| compound | space group | system | method | remark | result | experimental value |
|---|---|---|---|---|---|---|
| MgZrN2 | I41/amd | (105) surface | DFT-r2SCAN | - | surface energy per unit area 1.62 J m-2 | - |
| Chevrel-phase Mo<sub>3</sub>Te<sub>4</sub> | - | - | HSE06, intrinsic part, bands filled at 300 K | - | spin Hall conductivity (HSE06) -304 ħ/e S/cm; unconventional spin Hall conductivity (HSE06, spin polarisation along the spin flow) 150 ħ/e S/cm | - |
| Nb5InC2 | Immm | (103) surface | DFT-r2SCAN | - | WF 4.60 eV | - |
| gamma-silicon nitride | Fd-3m, No. 227 | - | DFT-r2SCAN | - | atomic volume 8.2 A^3/atom | Si3N4 (P63/m): volume = 10.39 Å³/atom (200 K, diffraction) |
| Sr5Al5Si | P-6m2 | - | DFT-r2SCAN | - | ρ<sub>ph</sub>(300 K) along the best-conducting direction (r2SCAN, SOC-corrected where applicable) 63.36 uOhm cm | - |
| CaSn<sub>3</sub> | Pm-3m, No. 221 | - | DFT-r2SCAN | - | shear modulus 26 GPa; elastic modulus 67 GPa | - |
| cesium tetrafluoroarsenate(III) (CsAsF<sub>4</sub>) | P2<sub>1</sub>, No. 4 | - | DFT-r2SCAN | - | density ρ 3.75 g/cc; formation energy ΔE<sub>cp</sub> relative to the most competing phases -16 meV per atom; atomization energy per atom 3.73 eV/atom | - |
| MgSe<sub>8</sub>V<sub>4</sub> | F-43m, No. 216 | - | DFT-HSE06 | - | calculated band gap 1.09 eV | - |
| α-tungsten monoboride(110) slab | - | - | DFT-r2SCAN | - | WF 4.72 eV | - |
| HfScSi<sub>2</sub> | Amm2, No. 38 | - | r2SCAN, from the optical spectrum | - | intraband plasma frequency 3.58 eV | - |
| Ca2LaRuO6 | Pc | temperature: 300, mass of: Ca, mass: 76.5 | Boltzmann equation in r2SCAN, with Ca's mass set to 76.5 | without scattering by spins | directionally averaged κ<sub>L</sub> at room temperature from the r2SCAN phonon BTE with one element's mass altered 2.31 W/m·K; largest eigenvalue of κ<sub>lat</sub> (r2SCAN, phonon BTE, T = 300 K, one element's mass altered) 2.39 W/m·K; lattice thermal conductivity along the least conductive direction at room temperature (BTE, r2SCAN, one element's atomic mass modified) 2.26 W/m·K; ratio of κ<sub>ph</sub> along the most conductive direction to that along the least conductive at room temperature with one element assigned a different mass (Boltzmann transport, r²SCAN meta-GGA) 1.06; direction-averaged κ<sub>L</sub> at room temperature without isotope scattering (r2SCAN phonon BTE, modified atomic mass for one element) 2.31 W/m·K; r2SCAN phonon thermal conductivity in the a direction at room temperature from Boltzmann transport theory with one element's mass artificially altered 2.26 W/m·K | - |
| Cr3B4 | Immm | no spin | DFT-r2SCAN | - | atomic volume 7.8 A^3/atom | Cr3B4 (Immm): volume = 8.20 Å³/atom (diffraction) |